{"formula": "InBSb2", "sg": "R3m", "case": "P = 1 GPa", "xc": "DFT (PBEsol)", "volume [Å3/atom]": 25.1}
{"formula": "ordered W0.5Mo0.5O3", "sg": "Pmm2", "xc": "PET-OMat-S (machine-learned potential)", "volume [Å3/atom]": 14.3}
{"formula": "RbScCuN2", "sg": "P-4m2", "xc": "DFT (PBE)", "volume [Å3/atom]": 19.2}
{"formula": "spinel cadmium gallium oxide", "xc": "DFT-LDA", "volume [Å3/atom]": 11.3}
{"formula": "cobalt(II,III) sulfide", "sg": "Fd-3m", "xc": "PET-OMat-S (machine-learned potential)", "volume [Å3/atom]": 14.3, "experimental value": "volume = 14.91 Å³/atom (diffraction)"}
{"formula": "Ta5V2C6Si", "sg": "R3m", "case": "(0001) biaxial strain, ε = +2%", "xc": "PET-OMat-S (machine-learned potential)", "volume [Å3/atom]": 11.7}
{"formula": "ordered Ba0.5Sr0.5ZrO3", "sg": "P4/mmm", "case": "P = 2 GPa", "xc": "DFT (PBE)", "volume [Å3/atom]": 14.7}
{"formula": "ordered AlP0.5As0.25Sb0.25", "sg": "P-42m", "xc": "GFN1-xTB (tight binding)", "volume [Å3/atom]": 22.2}
{"formula": "LiMn2O2F3", "sg": "Cmcm", "xc": "PBE+U", "volume [Å3/atom]": 12.3}
{"formula": "TiReB", "sg": "Fmmm", "xc": "WC", "volume [Å3/atom]": 11.6}
{"formula": "wurtzite beryllia", "sg": "P6_3mc", "case": "(0001) biaxial strain, ε = +1%", "xc": "DFT (PBEsol)", "volume [Å3/atom]": 7.0, "experimental value": "unstrained BeO (P63mc): volume = 6.90 Å³/atom (diffraction)"}
{"formula": "ordered Si0.5Sn0.5", "sg": "P3m1", "xc": "PET-OMAD-S (machine-learned potential)", "volume [Å3/atom]": 26.9}
{"formula": "Ni8GeSi7", "sg": "Pm", "case": "+3% biaxial strain in the (100) plane", "xc": "r2SCAN meta-GGA", "volume [Å3/atom]": 12.4}
{"formula": "Hf2TiMoSi4", "sg": "Pmmm", "case": "at 12 GPa", "xc": "DFT (PBE)", "volume [Å3/atom]": 14.8}
{"formula": "Mn3Co3Pt2", "sg": "P4mm", "case": "+1% biaxial strain in the (001) plane", "xc": "DFT (PBE)", "remark": "not the ground state", "volume [Å3/atom]": 13.4}
{"formula": "TaV2MoO6", "sg": "R3", "case": "+0.5% strain applied along the [0001] axis", "xc": "DFT (PBE)", "volume [Å3/atom]": 10.6}
{"formula": "HgCd2S2Se", "sg": "P3m1", "xc": "DFT (PBEsol)", "volume [Å3/atom]": 26.2}
{"formula": "CsCl-type MgSc", "xc": "LAK", "volume [Å3/atom]": 23.6}
{"formula": "ordered Mg0.25Zn0.75O", "sg": "P3m1", "case": "(0001) biaxial strain, ε = +2%", "xc": "DFT-LDA", "volume [Å3/atom]": 11.8}
{"formula": "NdV3P3", "sg": "Pmc2_1", "xc": "DFT (PBE)", "volume [Å3/atom]": 17.6}
{"formula": "Sr2RuNbO6", "sg": "P4/mmm", "xc": "DFT (PBE)", "volume [Å3/atom]": 13.0}
{"formula": "ordered Sn0.5Ge0.5", "sg": "F222", "case": "(100) biaxial strain, ε = -1.2%", "xc": "DFT (PBEsol)", "volume [Å3/atom]": 22.4}
{"formula": "α-gallium(III) nitride", "case": "(0001) biaxial strain, ε = +2%", "xc": "DFT (PBE)", "volume [Å3/atom]": 12.1, "experimental value": "unstrained GaN (P63mc): volume = 11.52 Å³/atom (diffraction)"}
{"formula": "Ba2ZrSnO6", "sg": "Fm-3m", "xc": "DFT (PBEsol)", "volume [Å3/atom]": 14.3}
{"formula": "thorium oxide", "sg": "Fm-3m", "xc": "r2SCAN meta-GGA", "volume [Å3/atom]": 14.6, "experimental value": "volume = 14.63 Å³/atom (diffraction)"}
{"formula": "Ga3P2Sb", "sg": "P3m1", "xc": "PBE+D3(BJ)", "volume [Å3/atom]": 23.2}
{"formula": "Nb3V3Ru2", "sg": "R3m", "xc": "PET-OMat-S (machine-learned potential)", "volume [Å3/atom]": 15.3}
{"formula": "Zn7Se2Te5", "sg": "R3m", "xc": "PET-OMat-S (machine-learned potential)", "volume [Å3/atom]": 27.9}
{"formula": "Pb3CdSeTe3", "sg": "Pmmm", "xc": "DFT-LDA", "volume [Å3/atom]": 29.4}
{"formula": "PbSi7", "sg": "Pm", "xc": "GFN1-xTB (tight binding)", "volume [Å3/atom]": 24.1}
{"formula": "Ti2Mo3Ni", "sg": "Cm", "case": "at 1.5 GPa", "xc": "MACE-MPA-0 (machine-learned potential)", "volume [Å3/atom]": 15.1}
{"formula": "Se", "sg": "P3121", "case": "-2% biaxial strain in the (0001) plane", "xc": "PET-MAD-S 1.6+D3(BJ) (machine-learned potential)", "remark": "doubtful: it relaxed to a cell whose proportions differ from the given one's by over 8%", "volume [Å3/atom]": 26.7, "experimental value": "unstrained Se (P3121): volume = 27.26 Å³/atom (diffraction)"}